Simulation summary

[SevenNet-0 (machine-learned potential)] hexagonal Sn2GePb [P-6m2, hexagonal]: volume per atom = 35.3 Å3/atom
[DFT-PBEsol] tetragonal ZrPt5Co2 [I4/mmm, tetragonal], collinear AFM, moments changing sign from one (001) plane to the next: volume per atom = 14.5 Å3/atom
[DFT-PBEsol] orthorhombic Fe4Co3PdB4 [Amm2, orthorhombic]: volume per atom = 8.9 Å3/atom
[DFT-PBEsol] tetragonal Li3BiSe4 [I-42m, tetragonal]: volume per atom = 25.6 Å3/atom
[DFT-r2SCAN] Sc4PtNi2Ga [R-3m]: volume per atom = 17.0 Å3/atom
[SevenNet-l3i5 (machine-learned potential)] tetragonal NdIrP [I4_1md, tetragonal]: volume per atom = 20.1 Å3/atom
[DFT-PBEsol] orthorhombic Hf2TiVO8 [Pmm2, orthorhombic], -1.6% uniaxial strain parallel to [010]: volume per atom = 12.3 Å3/atom
[PET-OMAD-S (machine-learned potential)] rhombohedral zinc cyanamide [R-3m, rhombohedral]: volume per atom = 10.5 Å3/atom [experiment: ZnCN2 (I-42d): volume = 13.16 Å³/atom (293 K, diffraction)]
[DFT-r2SCAN] epsilon-plutonium [Im-3m, cubic] (remark: not the ground state): volume per atom = 28.6 Å3/atom [experiment: Pu (P21/m): volume = 20.04 Å³/atom (diffraction)]
[PET-OMat-S+D3(BJ) (machine-learned potential)] trigonal ordered Cd0.5Zn0.5Se [P3m1, trigonal], -3.6% (0001) biaxial strain: volume per atom = 24.4 Å3/atom
[DFT-HSE06] tetragonal ordered Mg0.25Cd0.25Zn0.5S [I-42m, tetragonal], +0.75% (001) biaxial strain: volume per atom = 22.0 Å3/atom
[MACE-MPA-0+D3(BJ) (machine-learned potential)] orthorhombic carbon ditelluride [Pbcn, orthorhombic] (remark: doubtful: it relaxed to a cell whose proportions differ from the given one's by over 8%): volume per atom = 33.0 Å3/atom
[DFT-HSE06] tetragonal Ba5AuZn4 [P4/mmm, tetragonal], +1.5% uniaxial strain parallel to [100]: volume per atom = 34.8 Å3/atom
[BEEF-vdW] monoclinic strontium superoxide [P2/m, monoclinic]: volume per atom = 16.2 Å3/atom
[PET-OMat-S (machine-learned potential)] cubic Ca2CoWO6 [Fm-3m, cubic]: volume per atom = 12.4 Å3/atom [experiment: Ca2CoWO6 (P21/c): volume = 11.67 Å³/atom (diffraction)]
[HSEsol] Ir3Pd [Pmmn]: volume per atom = 13.9 Å3/atom
[DFT-PBEsol] B20 PdAl: volume per atom = 14.3 Å3/atom
[DFT-PBEsol] Zr4CuIn3 [P4/mmm]: volume per atom = 20.1 Å3/atom
[MS0] MgTaCu4 [F-43m]: volume per atom = 13.3 Å3/atom
[MACE-MPA-0 (machine-learned potential)] trigonal ordered Si1.5Sn0.5C [P3m1, trigonal], +0.75% (0001) biaxial strain: volume per atom = 15.8 Å3/atom
[r2SCAN+D3(BJ)] hexagonal WMo2Se6 [P-6m2, hexagonal], +3% (0001) biaxial strain: volume per atom = 22.1 Å3/atom
[CHGNet 0.3.0 (machine-learned potential)] hexagonal Sr2PtCu [P6_3/mmc, hexagonal], +3% (0001) biaxial strain: volume per atom = 33.2 Å3/atom
[DFT-HSE06] monoclinic BaSbO3 [C2/m, monoclinic], +0.75% uniaxial strain parallel to [001]: volume per atom = 15.2 Å3/atom
[DFT-r2SCAN] tetragonal Hf4WN4 [I4/m, tetragonal]: volume per atom = 12.2 Å3/atom